Calculated properties

Task: estimate the TM result for ZrRuFeAl (F-43m).
Answer: DOS near E_F (about ±0.2 eV) 0.977 states/eV per atom, avg. Fermi velocity v_F 2.504 10⁵ m/s, spin polarization ratio near the Fermi energy -61.55 % and maximum local spin moment 0.723 Bohr magnetons

As measured, unstrained Ta2O5 (phase not stated) has a band gap of 4.2 eV (300 K).
Q: What does DFT-HSE06 give for B-tantalum(V) oxide (under biaxial strain of +1.5% in the (001) plane)?
A: The calculated VBM–CBM gap is 4.55 eV.

When TaS2 (P63/mmc) is measured, the volume is 19.18 Å³/atom (diffraction).
Q: What does r²SCAN+D3(BJ) give for 2H-tantalum(IV) sulfide?
A: The volume per atom is 19.6 A^3/atom.

Measurements on unstrained PtMn (P4/mmm) find a band gap of 0 eV (metallic, no gap).
Q: What does HISS give for PtMn (#123) (uniaxial strain ε = +0.75% along [100])?
A: The calculated VBM–CBM gap is 0.00 eV.

Task: estimate the r²SCAN+rVV10 result for Ta2NbWSe8 (Pmm2).
Answer: E_f -0.85 eV atom⁻¹

Q: What does rVV10 give for C10H20MgO12 (#2) (pressurized to 1.5 GPa)?
A: The lowest zone-center optical phonon frequency (negative if imaginary) is 66.03 cm⁻¹.

Q: What does DFT-r2SCAN give for TaMoN (#129)?
A: The DOS near E_F (about ±0.2 eV) is 0.257 states/eV per atom.

Experiment gives LiBa4Ta3O12 (P63mc) a volume of 13.91 Å³/atom (diffraction).
Task: estimate the DFT-PBEsol result for LiBa4Ta3O12 (#229).
Answer: volume per atom 13.6 A^3/atom

Task: estimate the DFT-PBEsol result for ordered Sc2Te0.5Se2.5 (#5) (uniaxial ε_[100] = +3.6%, ε_⊥ = 0) (remark: doubtful).
Answer: electron effective mass m* 1.23 m_e

Q: What does rVV10 give for Sr3Bi2Se4Te2 (R-3m)?
A: The c13 is 26.06 GPa, the c33 is 51.64 GPa, the c44 is 27.50 GPa and the polycrystalline Poisson's ratio ν (Hill average) is 0.253.

Q: What does PET-MAD-S 1.6 (machine-learned potential) give for InYGa (P-62m)?
A: The volume per atom is 22.9 A^3/atom.

Q: What does HSE06+BSE give for M'-type lutetium tantalate (under biaxial strain of -1% in the (100) plane) (remark: doubtful)?
A: The binding energy E_b of the lowest-energy direct exciton is 1.035 eV, the lowest dipole-allowed exciton energy is 5.073 eV and the index of refraction n at a wavelength of 589 nm accounting for electron-hole attraction is 2.213.

Task: estimate the r²SCAN+SOC result for CsHI2 (I4/mcm) (-0.5% uniaxial strain along [100]).
Answer: volume per atom 42.9 A^3/atom

Task: estimate the DFT-r2SCAN result for NiGe2 (nickel digermanide) (#225).
Answer: B_0 123 GPa

Task: estimate the DFT-PBEsol result for Ag3PSe4 (P-43m).
Answer: polycrystalline Poisson's ratio ν (Hill average) 0.408, v_L (polycrystal) 3.562 km s⁻¹, transverse sound velocity v_t of the polycrystalline aggregate 1.401 km s⁻¹ and elastic Debye temperature θ_D 163.1 K

Task: estimate the N12 result for KIn3P2Te2 (#115).
Answer: lowest zone-center optical phonon frequency (negative if imaginary) 18.34 cm⁻¹

Q: What does DFT-PBEsol give for Mg3NbAu4 (#123) (under biaxial strain of -1% in the (001) plane)?
A: The volume per atom is 17.0 A^3/atom.

Task: estimate the PBEsol+D3(BJ) result for NaCuBi2O2S2 (#115).
Answer: hole conductivity effective mass (directional harmonic mean) 0.818 m_e

Q: What does PET-MAD-S 1.6 (machine-learned potential) give for ordered In0.6Al0.2Ga0.2P0.2As0.8 (#5) (under biaxial strain of -1.5% in the (100) plane)?
A: The volume per atom is 25.2 A^3/atom.

Task: estimate the PET-MAD-S 1.6 (machine-learned potential) result for Ag2HgSnS2Te2 (C2).
Answer: shear modulus (VRH average) 13.11 GPa, VRH Young's modulus 35.68 GPa, polycrystalline Poisson's ratio ν (Hill average) 0.361, v_L (polycrystal) 3.124 km s⁻¹, transverse sound velocity v_t of the polycrystalline aggregate 1.459 km s⁻¹ and elastic Debye temperature θ_D 159.6 K

Task: estimate the r²SCAN+rVV10 result for Ge2BiNbO6 (#146).
Answer: hole conductivity effective mass (directional harmonic mean) 0.768 m_e

Q: What does DFT-r2SCAN give for V4MnRu (#123) (+1.5% shear deformation between [100] and [001])?
A: The mean nearest-neighbour (NN) spacing is 2.522 Å, the shortest Ru nearest-neighbour distance is 2.565 Å and the longest center-to-vertex distance in the Ru coordination polyhedron is 2.585 Å.

Q: What does rVV10 give for PtTi (#62)?
A: The DOS near E_F (about ±0.4 eV) is 0.902 states/eV per atom.

Task: estimate the DFT-r2SCAN result for BeZn2Se2Te (#156).
Answer: E_f -0.73 eV atom⁻¹